First-principles data

We ran r2SCAN+rVV10 on K2CuTaS4 (Fddd) and found that its volume is 25.6 Å³ per atom.
When ordered FeI2.5Br0.5 (P1) is calculated with r2SCAN+U+rVV10, the volume is 38.2 Å³ per atom.
We ran r2SCAN+rVV10 on Rh3TeBr7 (P3m1) and found that its volume is 25.8 Å³ per atom.
When NiMn2Cl6 (C2/m) is calculated with r2SCAN+U+rVV10, the volume is 21.9 Å³ per atom.
We ran r2SCAN on Fe5Rh (P4/mmm) and found that its volume is 12.3 Å³ per atom.
When C16H12I2N4O2 (P-1) is calculated with r2SCAN+rVV10, the volume is 11.5 Å³ per atom.
When Ti3CSe3 (P21/m) is calculated with r2SCAN, the volume is 17.1 Å³ per atom.
We ran r2SCAN on HfTcSn (I4/mmm) and found that its volume is 20.6 Å³ per atom.
Experiment gives TbZnB5O10 (P21/c) a volume of 9.00 Å³/atom (diffraction). When TbZnB5O10 (P21/c) is calculated with r2SCAN, the volume is 8.9 Å³ per atom.
When Sr8PdRh3O16 (I-4) is calculated with r2SCAN, the volume is 13.8 Å³ per atom.
When Hf3Mn4Ge4 (Immm) is calculated with r2SCAN, the volume is 16.2 Å³ per atom.
When Ba7Nb4MoO20 (P3m1) is calculated with r2SCAN, the volume is 15.5 Å³ per atom.